Calculated properties

YSiGeTaO8 [I-4] / vdW-DF-C09 (remark: doubtful: it includes the strain energy of another functional's geometry) / energy of mixing from YGe2TaO8 and YSi2TaO8 in the I-4 structure: 0.554 meV/atom
CoAg [P-6m2], (11-20) facet, 9.5 Å thin film / EAM (force field) / surface energy: 1.23 J/m2
NaBiSSe [R3m], (11-20) surface, 4.1 Å film / revPBE / ionization energy: 4.83 eV
hexagonal-diamond germanium, (0001) facet, 6.7 Å layer with hydrogen surface passivation / DFT-PBEsol / ionization energy: 4.46 eV
SiGe3N4O2 [P1] / PBE+D3(BJ) (remark: doubtful: it includes the strain energy of another functional's geometry) / energy of formation: -0.85 eV/atom
GeSi5 [Imm2] / DFT (r2SCAN) / volume: 20.5 Å³/atom
WMo2 [Fmmm], (010) surface, 6.7 Å film / DFT (LDA) / density of states within about 0.2 eV of the Fermi level: 0.903 states/eV per atom
Zr3Si5C8 [P-4], Sb substitutional on Si (site 4 of 4), on 1 of 10 sublattice sites / DFT (LDA) (remark: doubtful) / mean distance from the doped site to its 4 nearest neighbours: 2.133 Å
ordered Mg0.5Zn0.5O [Cm], (010) facet, 8.1 Å thin film / DFT-PBE / ionization energy: 5.66 eV
HfZrCN [P3m1], neutral vacancy on the N sublattice, 36-atom supercell, referenced to the pure elements / PET-OMat-S (machine-learned potential) / defect formation energy: 2.73 eV
SnSi5 [Imm2], (010) facet, 17.8 Å layer with hydrogen surface passivation / LAK / ionization energy: 4.50 eV
Ga2S3 [R-3], (11-20) surface, 9.3 Å film / RPBE+D3 (remark: doubtful: the cells may differ in a second way, such as a distortion that only some of them made, so their differences needn't come from the stated change) / computed smallest direct gap: 1.226 eV; vs experiment: bulk Ga2S3 (monoclinic, Cc): band gap = 3.05 eV (single crystal, 300 K, thermoreflectance)